When the (010) face of TiCoSi4 (titanium cobalt silicide) in Amm2 (6.9 Å thick film) is calculated with DFT (LDA), the density of states within about 0.2 eV of the Fermi level is 0.425 states/eV per atom.

When CsCl-type CuZr is calculated with DFT-PBEsol, the lattice constant a is 3.226 Å, the density is 7.654 g/cm³, the mean distance to the nearest neighbour is 2.794 Å and the mean distance from Zr to its 8 nearest neighbours is 2.794 Å. As measured, it has a = 3.256 Å (reference value quoted for comparison with XRD). As measured, CuZr (amorphous) has a density of 7.3 g/cm³ (melt-spun metallic glass ribbon).

We ran HSEsol on Ca3OSi in Imma and found that its calculated band gap is 0.56 eV. When it is measured, the band gap is 0.87 eV (powder, diffuse reflectance).

We ran DFT-PBEsol on a neutral Li-on-Zr antisite in LiYHfZr in P3m1 (36-atom cell) and found that its density of states within about 0.4 eV of the Fermi level is 1.083 states/eV per atom.

When InGa2AlO6 (indium gallium aluminum oxide) in R3 is calculated with DFT-PBEsol, the mean electron mass is 0.24 m_e.

We ran BLYP on the (11-20) face of Ge5Si in P3m1 (8.1 Å thick hydrogen-passivated film) (remark: doubtful: it includes the strain energy of another functional's geometry) and found that its surface energy relative to the bulk and H2 molecules is 0.238 J/m².

When the neutral Sb_Te defect (site 1 of 4) in GeSb4SnTe8 in C2/m (42-atom simulation cell) is calculated with rVV10, the mean outward shift of the defect site's first shell of neighbours is -0.127 Å and the largest shift of a host atom is 0.134 Å.

When YScGa4N6 (yttrium scandium gallium nitride) in Cm is calculated with SevenNet-l3i5 (machine-learned potential), the bulk modulus is 150 GPa.

When the neutral V_O defect (5-fold site) in MgTiO3 (magnesium titanium oxide) in C2/m (30-atom supercell, referenced to the pure elements) is calculated with DFT (r2SCAN), the defect formation energy is 6.57 eV.

When the (111) face of W (5.5 Å thick film) is calculated with DFT-PBE, the work function is 4.19 eV. Experimentally, it has a work function of 4.47 eV ((111) face).

When TiMoN (titanium molybdenum nitride) in Imma is calculated with DFT (r2SCAN), the volume is 12.0 Å³/atom.

We ran RPBE+U on alpha-LiFeO2-type InLiO2 and found that its calculated widest gap near the Fermi level is 2.084 eV and its calculated gap between filled and empty levels is 2.084 eV. In experiments on it, the band gap is 4.0 eV (tetragonal, powder, UV-vis diffuse reflectance).

We ran DFT-PBEsol on O substituting for N (next to 3 Hf and 3 Ti) in HfZrTiN3 in P3m1 (1 in 12) and found that its substitution energy is -1.31 eV.

We ran DFT (r2SCAN) on the (100) surface of ScTaO4 in Cmmm (10.0 Å film) and found that its ionization energy is 6.56 eV.

When the (100) surface of Zn5S4Te in I-4m2 (3.9 Å film) is calculated with DFT-PBE (remark: doubtful: the cells may differ in a second way, such as a distortion that only some of them made, so their differences needn't come from the stated change), the electron affinity is 3.16 eV.

We ran DFT-PBE on Al2AsP in P-4m2 (remark: doubtful: it includes the strain energy of another functional's geometry) and found that its energy of mixing from AlAs and AlP in the F-43m structure is 7.458 meV/atom.

We ran AM05 on NiPdGe2 (nickel palladium germanide) in Pmn21 (remark: doubtful: it includes the strain energy of another functional's geometry) and found that its energy of formation is -0.40 eV/atom.

We ran PET-OMat-S (machine-learned potential) on the (10-10) face of wurtzite InP in P63mc (10.7 Å thick film) and found that its surface energy is 0.51 J/m2. When InP (F-43m) is measured, the surface energy is 0.86 J/m² (single crystal, (110) face, indentation bend fracture).

When the (10-10) surface of Zr2NbN3 in P-3m1 (11.0 Å film) is calculated with optB88-vdW, the work function is 4.03 eV.

We ran PET-MAD-S 1.6 (machine-learned potential) on TiMo2WGe8 (titanium molybdenum tungsten germanide) in Pm and found that its shear modulus (Hill average) is 102.2 GPa, its Young's modulus (Hill average) is 248.2 GPa, its highest zone-centre vibration of the computed cell is 325.8 cm⁻¹, its energy of mixing from TiMo3Ge8 and TiW3Ge8 in the Pm structure is 2.702 meV/atom, its Poisson's ratio (Hill average) is 0.215 and its longitudinal speed of sound in a polycrystal is 5.653 km/s.

We ran DFT-PBEsol on the neutral V_Si defect (site 1 of 4) in Ge5Si4Sn in R3m (30-atom simulation cell) and found that its mean outward shift of the defect site's first shell of neighbours is -0.285 Å and its largest shift of a host atom is 0.468 Å.

We ran DFT (r2SCAN) on Ag2AlGaTe4 in I-4 and found that its transverse speed of sound in a polycrystal is 1.793 km/s and its elastic Debye temperature is 191.2 K.

When the (010) face of C5NTi6 in C2/m (9.0 Å thick film) is calculated with PET-OMAD-S (machine-learned potential), the surface energy is 4.01 J/m2.

When the (11-20) face of CoSe (cobalt selenide) in P63/mmc (3.5 Å thick film) is calculated with DFT (r2SCAN), the work function is 4.58 eV.

We ran PET-OMat-S (machine-learned potential) on trigonal Bi2Mg3 and found that its energy of formation is -0.18 eV/atom. Experimentally, it has a formation enthalpy of -36.5 kcal/mol, or -0.317 eV/atom.

When the Sn_Al defect in Ga3AlN4 (gallium aluminum nitride) in Pmc21 (1 in every 4 substituted) is calculated with DFT (LDA), the calculated widest gap near the Fermi level is 1.668 eV and the calculated gap between filled and empty levels is 0.000 eV. Measurements on Ga3AlN4 (alloy, P63mc) find a band gap of 3.95 eV (film, 106 nm, 300 K, spectroscopic ellipsometry).

When the neutral H_i defect in Al6N5P in P3m1 (36-atom supercell, referenced to the pure elements) is calculated with revPBE (remark: doubtful: it includes the strain energy of another functional's geometry), the defect formation energy is 0.96 eV.

We ran CHGNet 0.3.0 (machine-learned potential) on MoNbO4 (molybdenum niobium oxide) in P-421m (remark: doubtful: it relaxed to a cell whose proportions differ from the given one's by over 8%) and found that its volume is 12.5 Å³/atom.

When the (10-10) face of MgAl intermetallic in R-3m (8.8 Å thick film) is calculated with PBE+rVV10L, the density of states within about 0.2 eV of the Fermi level is 0.442 states/eV per atom.

When the (11-20) face of MnZnO2 (manganese zinc oxide) in P-6m2 (3.6 Å thick film) is calculated with WC (remark: not the ground state; doubtful: it includes the strain energy of another functional's geometry), the surface energy is 1.04 J/m2.

We ran DFT (r2SCAN) on the (110) surface of galena (PbS) in Fm-3m (14.6 Å film) and found that its ionization energy is 4.25 eV. Measurements on PbS (Fm-3m) find an ionisation energy of 5 eV (photoemission threshold).

We ran DFT-PBEsol on the (11-20) face of NiFe intermetallic in P-6m2 (7.4 Å thick film) and found that its surface energy is 2.63 J/m2.